With DFT-r2SCAN, we obtain for Rh3Ni5 (Cmmm) a ΔHf of 0.0 eV per atom.
With CHGNet 0.3.0 (machine-learned potential), we obtain for Rh8Ge (I4/mmm) (-3% biaxial strain parallel to (110)) a strain energy of 13.35 meV per atom and a mean in-plane normal stress in the tension-positive convention of -5.251 GPa.
Calculations on WCo3Si5 (I-4m2) with r2SCAN+rVV10 yield a near-Fermi-level density of states (DOS, window half-width ≈ 0.2 eV) of 0.261 states/eV per atom.
Calculations on orthorhombic lanthanum tantalate (ε_[100] = -3%, uniaxial) with DFT-r2SCAN (remark: doubtful) yield an average electron effective mass of 1.32 m_0.
Calculations on Co3PtCu2 (Amm2) with PBEsol+DMFT yield a largest persistent d-electron local moment in the paramagnet of 1.304 Bohr magnetons, a maximum instantaneous local moment of a d shell of 1.756 Bohr magnetons and a mass enhancement m*/m of 3.462.
Calculations on AuTaBr6 (R-3) (at 4 GPa) with DFT-HSE06 (remark: doubtful) yield a direction-averaged hole mass mh (harmonic mean) of 0.575 m_0.
With MS1, we obtain for tantalum diselenide (R-3m) (ε_[1-100] = +1.6%, uniaxial) a near-Fermi-level density of states (DOS, window half-width ≈ 0.2 eV) of 0.553 states/eV per atom and an average band velocity magnitude at EF of 4.905 10⁵ m/s.
Calculations on Ta3ZnN (Cmcm) with SevenNet-l3i5 (machine-learned potential) (remark: without LO-TO splitting) yield a highest Γ-point phonon frequency of 539 cm^-1.
With r2SCAN-L, we obtain for K2BaIrO5 (Immm) (at 6 GPa) a near-Fermi-level density of states (DOS, window half-width ≈ 0.2 eV) of 0.664 states/eV per atom.
With DFT (LDA), we obtain for HfSn4Se10 (P-3m1) a theoretical Eg (direct) of 0.856 eV.
With PET-OMat-S (machine-learned potential), we obtain for MgNi2Te3 (P6322) (-1.6% biaxial strain parallel to (0001)) an atomic volume of 21 Å3/atom.
With DFT-r2SCAN, we obtain for Zn4S3Te (Pm) a polycrystalline transverse sound velocity of 2.603 km s⁻¹ and a Debye temperature from elastic constants of 310.5 K.
With PET-OMAD-S (machine-learned potential), we obtain for BiMoN3 (Ama2) a ΔHf of 0.0 eV per atom.
Calculations on TaW2 (Fd-3m) with DFT-HSE06 yield a near-Fermi-level density of states (DOS, window half-width ≈ 0.2 eV) of 0.507 states/eV per atom.
With rVV10, we obtain for C10H14N4NiO10 (P-1) (at 2 GPa) an a of 6.507 Å, a b-axis length of 6.651 Å, a c of 8.394 Å, a D_calc of 2.046 g cm⁻³, a mean distance to the closest neighbouring atom of 1.159 Å and a shortest bond length from C to its first coordination sphere of 1.085 Å. In experiments on C10H14N4NiO10 (P-1), a = 6.289, b = 8.31, c = 8.462 Å (296 K, X-ray diffraction, on the paper's own axes).
With DFT-HSE06, we obtain for ScNiO3 (Pnma) (collinear AFM, moments changing sign from one (110) plane to the next) a total magnetic moment per atom of 0.0 μ_B/atom.
Calculations on FeB-type HfSi (Pnma) with DFT (LDA) yield a ΔHf of -0.9 eV per atom. Experimentally, HfSi (Pnma) has a formation enthalpy of -142 kJ/mol (298 K).
Calculations on C6H14N8NiO2 (P21/c) with r2SCANh yield a theoretical Eg (direct) of 2.553 eV.
Calculations on YSiGe (P-6m2) (ordered P-6m2 structure with 33% unlike-atom pairs) with r2SCAN+SOC (remark: doubtful) yield a near-Fermi-level density of states (DOS, window half-width ≈ 0.4 eV) of 0.507 states/eV per atom.
With MACE-MPA-0 (machine-learned potential), we obtain for Sc3Sb2Te (P-3m1) a ΔHf of -1.0 eV per atom.
With DFT (LDA), we obtain for SrSnS3 (Cmcm) a bulk modulus B0 of 65 GPa.
Calculations on AlIn3Br12 (C2) (+2.4% biaxial strain parallel to (100)) with r2SCAN+D3(BJ) yield a strain energy of 5.613 meV per atom and a mean in-plane normal stress in the tension-positive convention of 1.248 GPa.
Calculations on GaAl4BP6 (Cm) with MS0 yield a direction-averaged hole mass mh (harmonic mean) of 0.413 m_0.
Calculations on Ga4AlBAs6 (P3m1) (on the lattice of Ga4AlBP6) with evGW@r2SCAN yield a theoretical bandgap of 1.1 eV.